{"formula": "Al4P3As", "sg": "P-4m2", "case": "+2.25% biaxial strain in the (001) plane, other dimensions held", "xc": "HSE06@PBE", "calculated lowest direct bandgap [eV]": 2.194}
{"formula": "VNbO₄", "sg": "#119", "xc": "DFT (LDA)", "remark": "doubtful: it includes the strain energy of another functional's geometry", "total-energy difference E − E_Cm [meV atom⁻¹]": 14.99}
{"formula": "rocksalt VC", "sg": "#225", "case": "at p = 6 GPa", "xc": "DFT-PBE", "electronic DOS in a window of about ±0.2 eV centered on the Fermi energy [states/eV per atom]": 0.549, "average v_F [10⁵ m/s]": 4.765}
{"formula": "NiPd", "sg": "#166", "xc": "DFT-PBE", "remark": "doubtful", "net spin moment [μB per atom]": 0.53}
{"formula": "Pt2Cu3", "sg": "P63/mmc", "xc": "DFT-PBE", "calculated E_gap [eV]": 0.00}
{"formula": "Ga₃Al₃As₂PSb₃", "sg": "#157", "case": "P31m ordering, 33% unlike pairs", "xc": "PBE+D3(BJ)", "remark": "doubtful: it includes the strain energy of another functional's geometry", "total energy with respect to the P31m configuration with 67% unlike-atom pairs [meV atom⁻¹]": 2.523}
{"formula": "SrIn₂P₂", "sg": "#194", "xc": "DFT-PBEsol", "lattice constant a [Å]": 4.092, "unit-cell edge length c [Å]": 17.74, "crystallographic density D_x [g/cm3]": 4.895, "⟨d_NN⟩ [Å]": 2.704, "observed": "a = 4.095, c = 17.812 Å (hexagonal layered, single crystal, quoted from earlier crystal growth work)"}
{"formula": "Li₂SnN₂", "sg": "#164", "xc": "MACE-MPA-0 (machine-learned potential)", "incompressibility [GPa]": 100}
{"formula": "MgSn3O4", "sg": "P4mm", "xc": "PBE+D3(BJ)", "lowest zone-center optical phonon frequency (negative if imaginary) [cm-1]": 36.28}
{"formula": "RuO₄", "sg": "#15", "case": "at p = 2 GPa", "xc": "r2SCAN+D3(BJ)", "lattice constant a [Å]": 8.890, "b-axis length [Å]": 4.171, "unit-cell edge length c [Å]": 8.036, "crystallographic density D_x [g/cm3]": 4.119, "⟨d_NN⟩ [Å]": 1.687, "shortest center-to-vertex distance in the O coordination polyhedron [Å]": 1.687, "observed": "RuO4 (monoclinic, C2/c) at ambient pressure: density = 3.29 g/cm³ (298 K)"}
{"formula": "InGa₃Te₄", "sg": "#156", "case": "+1.5% uniaxial deformation along [1-100], cell otherwise fixed", "xc": "HSE06@PBE", "calculated E_gap [eV]": 0.59}
{"formula": "W₄Mo", "sg": "#166", "case": "(0001)-plane biaxial strain: +1%", "xc": "EAM (force field)", "strain energy E_s [meV atom⁻¹]": 5.244, "mean in-plane normal stress in the tension-positive convention [GPa]": 5.243}
{"formula": "tetragonal rutile SnO₂", "case": "(001)-plane biaxial strain: -2%", "xc": "SevenNet-l3i5 (machine-learned potential)", "lowest zone-center optical phonon frequency (negative if imaginary) [cm-1]": 89.41}
{"formula": "YInN₂", "sg": "#12", "xc": "DFT (LDA)", "electron effective mass [m0]": 0.08}
{"formula": "PbMgSe₂", "sg": "#187", "xc": "DFT (LDA)", "formation energy per atom [eV atom⁻¹]": -0.62}
{"formula": "Cd₅S₃Se₂", "sg": "#160", "case": "(0001)-plane biaxial strain: +1%", "xc": "DFT-PBEsol", "remark": "without LO-TO splitting", "highest phonon wavenumber at q = 0 (without LO–TO splitting) [cm-1]": 286}
{"formula": "FeCo6Pt7", "sg": "P4/mmm", "case": "at 10 GPa", "xc": "vdW-DF-cx", "calculated E_gap [eV]": 0.00}
{"formula": "Rb₃PbMn₂F₉", "sg": "#123", "xc": "DFT-r2SCAN", "largest atomic spin magnetic moment [μ_B]": 4.620}
{"formula": "DyLaNi₂C₄", "sg": "#38", "case": "(001)-plane biaxial strain: -1.2%", "xc": "DFT-PBEsol", "calculated E_gap [eV]": 0.00}
{"formula": "Na5Cl4Br", "sg": "R-3m", "case": "+1.2% biaxial strain in the (11-20) plane", "xc": "DFT-PBEsol", "calculated lowest direct bandgap [eV]": 4.033}
{"formula": "TaNb3N4", "sg": "Pmm2", "case": "-1% biaxial strain in the (001) plane", "xc": "DFT-PBE", "volume [Å3/atom]": 10.6}
{"formula": "BiInCr₂O₆", "sg": "#146", "xc": "DFT-r2SCAN", "largest atomic spin magnetic moment [μ_B]": 2.890}
{"formula": "CdZn3S2Te2", "sg": "Cmm2", "case": "+2% biaxial strain in the (010) plane, other dimensions held", "xc": "HSE06@PBE", "calculated E_gap [eV]": 1.46}
{"formula": "S", "sg": "#154", "case": "(0001)-plane biaxial strain: +0.75%", "xc": "PET-OMAD-S+D3(BJ) (machine-learned potential)", "volume [Å3/atom]": 21.1, "observed": "unstrained S (Fddd): volume = 25.76 Å³/atom (298 K, diffraction)"}
{"formula": "SnPtCo₂O₄", "sg": "#12", "case": "+1.6% (001) biaxial strain, out-of-plane dimension fixed", "xc": "DFT-PBEsol", "calculated E_gap [eV]": 0.00}
{"formula": "CdZn4S5", "sg": "R3m", "xc": "Stillinger-Weber (force field)", "elastic stiffness coefficient c44 [GPa]": 25.04}
{"formula": "NiCu3Al4", "sg": "P4/mmm", "case": "-1.5% biaxial strain in the (110) plane", "xc": "PET-OMat-S (machine-learned potential)", "volume [Å3/atom]": 12.7}
{"formula": "KPb₂PCl₂", "sg": "#187", "case": "at p = 6 GPa", "xc": "PET-MAD-S 1.6 (machine-learned potential)", "lowest zone-center optical phonon frequency (negative if imaginary) [cm-1]": 51.83}
{"formula": "inverse spinel MgGa₂O₄", "sg": "#74", "xc": "DFT-PBEsol", "volume [Å3/atom]": 10.1}
{"formula": "TiRe", "sg": "Cmmm", "xc": "DFT-PBE", "volume [Å3/atom]": 15.2, "observed": "TiRe (Pm-3m): volume = 14.95 Å³/atom (diffraction)"}
{"formula": "Cu₂InScO₄", "sg": "#164", "xc": "SevenNet-l3i5 (machine-learned potential)", "remark": "without LO-TO splitting", "highest phonon wavenumber at q = 0 (without LO–TO splitting) [cm-1]": 715}
{"formula": "GaAlAsSb", "sg": "#160", "xc": "PET-MAD-S 1.6+D3(BJ) (machine-learned potential)", "remark": "without LO-TO splitting", "highest phonon wavenumber at q = 0 (without LO–TO splitting) [cm-1]": 333}